r2SCAN+rVV10 gives C28H32CdN2O4P2S4 (No. 2) an electron mass (at 14° from [101]) of 23 m_e. In experiments on Er2Te4O11 (C2/c), the volume is 14.23 Å³/atom (diffraction). DFT-r2SCAN predicts that Er2Te4O11 (No. 15) has a volume of 14 Å³/atom.